Calculations on Sr$_{4}$ZnTl (space group P4/mmm) with r2SCAN meta-GGA yield a lowest optical phonon frequency at Γ (imaginary shown as negative) of 30.86 cm⁻¹. Experiment gives La2O3 (Ia-3) a volume of 18.62 Å³/atom (diffraction). Calculations on La$_{2}$O$_{3}$ (space group Pbcn) with DFT-LDA yield a volume per atom of 16.6 Å^3/atom. Calculations on Ga$_{2}$GeTe (space group I$\bar{4}$2d) ((001) plane strained biaxially by +3%) with r2SCAN meta-GGA yield a strain-induced change in total energy of 12.55 meV/atom and a mean biaxial stress (tension positive) of 2.421 GPa. With DD-r2SCANH, we obtain for Ba$_{2}$CaSnSe$_{2}$S$_{2}$ (space group P2/m) a calculated energy gap of 2.61 eV. Calculations on ScZn$_{3}$ (space group P6$_{3}$/mmc) with DFT-LDA yield a DOS near E$_{F}$ (about ±0.2 eV) of 0.506 states/eV per atom. With MACE-MPA-0 (machine-learned potential), we obtain for Ni$_{2}$SnSb (space group R$\bar{3}$m) (remark: without LO-TO splitting) a highest phonon wavenumber at q = 0 (without LO–TO splitting) of 160 cm⁻¹. When unstrained RuB2 (Pmmn) is measured, the volume is 8.97 Å³/atom (diffraction). Calculations on RuB2 (space group Pmmn) (-1% biaxial strain in the (100) plane) with vdW-DF3-opt1 yield a volume per atom of 8.8 Å^3/atom. Calculations on Sr2Ag2HfSe5 (space group C2/m) with r2SCAN meta-GGA yield a volume per atom of 25.2 Å^3/atom. With r2SCAN+rVV10, we obtain for YW$_{2}$B$_{6}$ (space group P6/mmm) an E$_{f}$ of -0.30 eV atom⁻¹. Calculations on Mg$_{3}$BN$_{3}$ (space group P4/mmm) (under 15 GPa) with PET-OMAD-S (machine-learned potential) (remark: without LO-TO splitting) yield a highest phonon wavenumber at q = 0 (without LO–TO splitting) of 1817 cm⁻¹. With optB86b-vdW, we obtain for Hf$_{2}$ZrTi$_{3}$Nb$_{3}$Pd$_{3}$ (space group Cmm2) a calculated energy gap of 0.00 eV. With r2SCAN meta-GGA, we obtain for Pb$_{3}$S$_{2}$Se (space group C2/c) a volume per atom of 27.6 Å^3/atom. With r2SCAN meta-GGA, we obtain for NbW$_{2}$ (space group Fd$\bar{3}$m) (remark: doubtful: two programs disagree under PBEsol) an electron-phonon mass enhancement parameter λ of 1.120. Calculations on HfNbCr$_{4}$ (space group F$\bar{4}$3m) ((110) plane strained biaxially by +3%) with DFT (PBEsol) (remark: without LO-TO splitting) yield a highest phonon wavenumber at q = 0 (without LO–TO splitting) of 372 cm⁻¹. With BEEF-vdW, we obtain for ZnCdHgAsI$_{3}$ (space group Pm) a m$_{h}$* (harmonic average over directions) of 0.345 m_0 and an alloy formation enthalpy from the Pm parent compounds Cd$_{2}$HgAsI$_{3}$ and Zn$_{2}$HgAsI$_{3}$ of -1.018 meV/atom. Calculations on TiTaC2 (space group R3m) with r2SCAN meta-GGA (remark: without LO-TO splitting) yield a highest phonon wavenumber at q = 0 (without LO–TO splitting) of 723 cm⁻¹.